Simulation summary

Pb4TeSe3, 2D sheet; DFT-r2SCAN (remark: doubtful: it includes the strain energy of another functional's geometry); E_mix (reference: PbSe and PbTe sheets of the same type) 21.27 meV/atom
LaY [P6_3/mmc, hexagonal], (10-10) surface, slab thickness = 12.7 Å; DFT-PBE; density of states within about 0.2 eV of the Fermi energy 1.797 states/eV per atom
cubic tin telluride; PET-OMat-S (machine-learned potential); cell volume per atom 32.8 A^3/atom [measured: volume 31.55 Å³/atom (diffraction)]
Nb3Mo4 [C2/m, monoclinic], (110) surface, slab thickness = 13.1 Å; DFT-PBE (remark: doubtful: it includes the strain energy of another functional's geometry); E_surf 2.77 J/m²
In4Sb3As [P-43m, cubic]; MACE-MPA-0 (machine-learned potential); frequency of the highest optical mode at Γ in the computed cell 188.2 cm⁻¹; enthalpy of mixing ΔH_mix from the F-43m end members InSb and InAs 9.430 meV/atom
PbSi5 [P3m1, trigonal]; PET-OMAD-S (machine-learned potential); heat of formation 0.23 eV/atom
NbMoRu6 [P4/mmm, tetragonal], C_i^{×} center, 32-atom supercell at +2% equibiaxial strain parallel to (001), pure elements as reservoirs; DFT (LDA) (remark: doubtful: it includes the strain energy of another functional's geometry); E_f -1.54 eV
fcc cobalt; DFT-r2SCAN; density of states within about 0.4 eV of the Fermi energy 0.746 states/eV per atom; degree of spin polarisation around EF -65.87 %; max. atomic spin moment ms 1.943 Bohr magnetons [measured: Co (cubic close-packed (fcc), nanocrystalline, Fm-3m): ordered moment 1.8 μB (film, 21.6 nm, for Co, 300 K, SQUID magnetometry)]
Ag2GaAlO4 [P-3m1, trigonal], Zn_Al center, 1-in-4 replacement; PET-OMat-S (machine-learned potential); substitution energy 4.92 eV
TiSn2S4Se2 [Cm], sheet, 1 layer; PBE+D3(BJ); nearest-neighbor distance averaged over all atoms 2.523 Å; distance between the outermost atomic planes 3.130 Å; a 3.632 Å; lattice parameter b 18.97 Å
In6AlGaTe7S [Cm, monoclinic]; DFT-HSE06 (remark: doubtful: it includes the strain energy of another functional's geometry); enthalpy of mixing ΔH_mix from the Amm2 end members In6Ga2Te7S and In6Al2Te7S 0.334 meV/atom
LiAgTaNbO6 [R3]; DFT-PBE (remark: doubtful); hole eff. mass (directional harmonic avg.) 1.917 mₑ
HfZrN2 [R-3m, rhombohedral], Hf_Zr^{×} center, simulation box of 28 atoms; DFT-PBEsol; density of states within about 0.4 eV of the Fermi energy 0.318 states/eV per atom
Cu3Al [Pmmn], (100) surface, 6.4 Å film; PBEsol+D3(BJ); density of states within about 0.2 eV of the Fermi energy 0.419 states/eV per atom
MgPb3O4 [I4mm], sheet, 1 layer; rev-vdW-DF2; energy of cleavage 0.23 J/m²
Nb2WMoS8 [Pmm2, orthorhombic]; PBE+D3(BJ); a 3.234 Å; lattice parameter b 11.94 Å; cell parameter along the c axis 5.609 Å
PdSeS [Pca2_1, orthorhombic]; rev-vdW-DF2; calculated gap between the highest occupied and lowest unoccupied levels 0.000 eV
L12 FeNi3 [Pm-3m, cubic], (111) surface, slab thickness = 8.1 Å; DFT-PBEsol; magnetic moment 1.18 μ_B/atom
HfTaNbC3 [Imm2, orthorhombic], (010) surface, slab thickness = 9.0 Å; r²SCAN+rVV10; work function Φ 3.47 eV
Hg3O2Cl2 [P21/c]; MACE-MPA-0 (machine-learned potential); cell volume per atom 20.9 A^3/atom [measured: volume 19.73 Å³/atom (diffraction)]
Ag2In3 [P-3m1]; MACE-MPA-0 (machine-learned potential) (remark: without LO-TO splitting); ω_max(Γ) 129 cm⁻¹
TiRu2IrO8 [Cmm2, orthorhombic], V_Ru^{×} center (site 1 of 2), simulation box of 24 atoms; DFT (LDA); average nearest-neighbor outward relaxation at the defect site 0.138 Å; maximum host-atom displacement 0.201 Å
B20 manganese monogermanide, (001) surface, slab thickness = 4.8 Å; DFT-PBEsol; magnetic moment 1.44 μ_B/atom
Pt2In3Al [Cmmm]; DFT-PBEsol; a 8.857 Å; lattice parameter b 12.54 Å; cell parameter along the c axis 4.426 Å; mass per unit volume 10.29 g/cm^3; nearest-neighbor distance averaged over all atoms 2.648 Å; minimum interatomic distance 2.567 Å
Sc4InN5 [I4/mmm, tetragonal], (110) surface, slab thickness = 6.8 Å; WC; calculated energy band gap 0.94 eV
BeZnSe2 [I-42d, tetragonal], (110) surface, slab thickness = 9.7 Å; DFT-PBE; VBM depth below vacuum 5.86 eV
Hg2SeTe [P3m1, trigonal], (11-20) surface, slab thickness = 4.5 Å; DFT-HSE06; conduction band minimum below the vacuum level 3.48 eV
FeB-type TiSi [Pnma], (010) surface, 9.1 Å film; DFT-PBE; E_surf 1.90 J/m²
Zn2AsI [P3m1, trigonal], (11-20) surface, slab thickness = 4.2 Å; HSE06@PBE; VBM depth below vacuum 6.21 eV
Pb2SSe [R-3m, rhombohedral], (11-20) surface, slab thickness = 8.5 Å; DFT-PBEsol; VBM depth below vacuum 4.67 eV
MgCd3HgTe5 [Imm2, orthorhombic], V_Te^{×} center (site 3 of 5), supercell size: 30 atoms, reference: pure elements; PET-OMat-S (machine-learned potential); E_f 2.79 eV
wolframite-type scandium tantalate [P2/c, monoclinic], (001) surface, slab thickness = 7.7 Å; DFT-PBEsol; nearest-neighbor distance averaged over all atoms 1.924 Å; film thickness t from the outermost nuclear positions 6.755 Å; minimum interatomic distance 1.844 Å